compound & symmetry & observed & method & result \\
\hline
CuO & Fm-3m & CuO (C2/c): volume 10.13 Å³/atom (diffraction) & PBEsol & average volume per atom 9 Å^3/atom \\
Al6P2NAs3 & P31m & - & PBE & calculated lowest direct bandgap 0.718 eV \\